DFT results

Crystal; Symmetry; System; measured; Method; Result
CoNi7; Fm-3m; (111) surface; -; BEEF-vdW, on RPBE's structures; adsorption energy of O by BEEF-vdW -0.01 eV
Sr4KP2I3; Immm, orthorhombic; -; -; DFT-r2SCAN; volume 36.4 Å³ per atom
Hf7Ca3C5O3N2; P4/mmm, tetragonal; -; -; DFT-r2SCAN; bulk modulus 195 GPa
Zr3SrN4; C2/m, monoclinic; -; -; DFT-r2SCAN; "shear modulus 138 GPa; Young's modulus 333 GPa"
AlPdTe2; R-3m, rhombohedral; -; -; r2SCAN+rVV10; exfoliation energy 20.1 meV/Å²
WClF3; Immm, orthorhombic; -; -; DFT-r2SCAN; energy of formation -2.16 eV per atom
calcium ferrite-type MgAl2O4; Pnma; -; "MgAl2O4 (Fd-3m): cohesive energy 6.101 eV per atom; MgAl2O4 (spinel): density 3.6 g/cm³ (polycrystal, true density of electrofused product, pores excluded)"; DFT-r2SCAN; "density 3.96 g/cm³; energy above competing phases 91 meV/atom; cohesive energy 6.06 eV/atom"
lead selenide; Cmcm, orthorhombic; -; PbSe (Fm-3m): band gap 0.27 eV (powder, diffuse reflectance); HSE06+D3; calculated band gap 1.24 eV